* Rh4Ni5 (I4/mmm): r2SCAN+rVV10 magnetic moment 0.84 μB per atom
* BaCo2F6 (P-31m), (11-20) surface, 5.3 Å film: DFT-HSE06 magnetic moment 0.67 μB per atom
* Tl2CrF6 (P-3m1), (11-20)-oriented surface, 8.7 Å film: HISS magnetic moment 0.22 μB per atom
* MnGe4Se5, (100) film, about 9 Å thick, with Pb for the outermost Ge: DFT-HSE06 magnetic moment 0.50 μB per atom
* TiMnAl2 (P4/mmm), (110)-oriented surface, 7.8 Å film: SOGGA magnetic moment 0.73 μB per atom
* nickel selenite (Pnma), (100)-oriented surface, 8.8 Å film: HISS (remark: not the ground state) magnetic moment 0.40 μB per atom
* fergusonite terbium niobate, (010)-oriented surface, 11.0 Å film: DFT-PBEsol magnetic moment 1.00 μB per atom
* FeCo6Ni2, (001) surface slab, about 10 Å thick (on the ordered crystal's own axes): DFT-HSE06 magnetic moment 1.83 μB per atom
* Fe2PtAu (P4/mmm), (110)-oriented surface, 5.7 Å film: DFT (LDA) magnetic moment 1.62 μB per atom
* PdNiCu2 (R-3m): DFT-HSE06 magnetic moment 0.31 μB per atom
* Rh4Co (R-3m), (10-11)-oriented surface, 6.9 Å film: DFT-PBEsol magnetic moment 0.43 μB per atom
* Sc6Fe3Zn3B2C (C2/m): DFT-PBEsol magnetic moment 0.01 μB per atom
* gadolinium monosilicide (Pnma): DFT-r2SCAN magnetic moment 3.80 μB per atom [experiment: saturation moment per atom = 3.65 μB (single crystal, in a saturating field, 4.2 K, pulsed-field magnetization up to 40 T)]
* RuCo3 (P-6m2), (11-20)-oriented surface, 6.4 Å film: DFT-HSE06 magnetic moment 1.77 μB per atom
* CaMnRhP2 (I-4m2), (100)-oriented surface, 3.9 Å film: MS-B86bl magnetic moment 0.80 μB per atom
* Pd5Ni7, (100) surface slab, about 12 Å thick ({10-12} on the underlying hexagonal axes), with Fe for the outermost Pd: DFT-HSE06 magnetic moment 0.94 μB per atom
* Re2Pd5Cu (I4/mmm): BEEF-vdW (remark: doubtful) magnetic moment 0.55 μB per atom
* GdScSi (I4/mmm): DFT-HSE06 magnetic moment 2.65 μB per atom
* V2Fe3NiZn6 (I4mm): DFT-PBEsol (remark: doubtful) magnetic moment 0.62 μB per atom
* copper molybdate (Cmcm), (110)-oriented surface, 9.6 Å film: DFT-r2SCAN magnetic moment 0.17 μB per atom
* GdMnSb2O8 (P2): optB86b-vdW+U+SOC magnetic moment 0.91 μB per atom
* Hf2Au3Cu, (110) surface slab, about 7 Å thick, with Hg for the outermost Au: WC (remark: doubtful: the run may have ended in a false, metastable or unconverged electronic or spin state) magnetic moment 0.00 μB per atom
* MnPtTe4 (P2/m): BEEF-vdW magnetic moment 0.40 μB per atom
* Rh2NiSn (Fm-3m), (110)-oriented surface, 8.6 Å film: HSE12 magnetic moment 0.54 μB per atom
* thortveitite-type erbium disilicate: mTASK magnetic moment 0.55 μB per atom
* TiVO4 (I41md), (100)-oriented surface, 9.7 Å film: TM magnetic moment 0.17 μB per atom
* FePdNi4 (C2/m): PBEsol+SOC magnetic moment 0.92 μB per atom
* Zr6VNiO2 (Amm2): DFT-PBEsol magnetic moment 0.05 μB per atom
* Hf2CrN3 (Immm), (010)-oriented surface, 8.9 Å film: N12 magnetic moment 0.39 μB per atom
* ZnCdMnNbO6 (P1): DFT-HSE06 magnetic moment 0.40 μB per atom
* MnFeNi2 (R3m), (11-20)-oriented surface, 6.1 Å film: DFT-r2SCAN magnetic moment 2.07 μB per atom
* Heusler TiCo2Al, (110)-oriented surface, 4.1 Å film: PBEsol+SOC magnetic moment 0.00 μB per atom